Q: What does WC give for CdO [F-43m, cubic]?
A: The atomic volume is 16.1 Å³ per atom.
Experiment gives CdO (Fm-3m) a volume of 12.95 Å³/atom (diffraction).

Q: What does MACE-MPA-0 (machine-learned potential) give for KLaFeTaO6 [P4mm, tetragonal] (remark: not the ground state)?
A: The atomic volume is 13.0 Å³ per atom.

Q: What does DFT-r2SCAN give for Sn4S5Se2Te [Cm, monoclinic] (+1.5% biaxial strain parallel to (001))?
A: The atomic volume is 26.6 Å³ per atom.

Q: What does DFT-PBEsol give for β-Si3N4 (8 GPa)?
A: The atomic volume is 10.2 Å³ per atom.
When Si3N4 (P63/m) at ambient pressure is measured, the volume is 10.40 Å³/atom (295 K, diffraction).

Task: estimate the DFT (LDA) result for ordered Ga0.5In0.5N [R-3m, rhombohedral].
Answer: atomic volume 10.8 Å³ per atom

Task: estimate the DFT-PBEsol result for Nb2TiVO8 [Cm, monoclinic] (under uniaxial strain of +0.75% in the [010] direction).
Answer: atomic volume 12.5 Å³ per atom

Task: estimate the MACE-MPA-0+D3(BJ) (machine-learned potential) result for AlGaO3 [Cm, monoclinic].
Answer: atomic volume 10.1 Å³ per atom

Task: estimate the DFT-PBE result for Os2B3C [Pmn21, orthorhombic] (8 GPa).
Answer: atomic volume 8.8 Å³ per atom

Q: What does DFT-PBE give for wurtzite CdTe [P63mc, hexagonal]?
A: The atomic volume is 36.4 Å³ per atom.
In experiments on CdTe (F-43m), the volume is 34.01 Å³/atom (diffraction).

Q: What does vdW-DF give for TiSiO4 [Cmmm, orthorhombic]?
A: The atomic volume is 9.6 Å³ per atom.

Q: What does RPBE give for HfWO4 [P4/mmm, tetragonal] (+2% biaxial strain parallel to (110))?
A: The atomic volume is 10.9 Å³ per atom.

Task: estimate the rigid-ion Morse (force field) result for BaSrTi2O6 [P4/mmm, tetragonal] (under uniaxial strain of -2.4% in the [100] direction).
Answer: atomic volume 12.3 Å³ per atom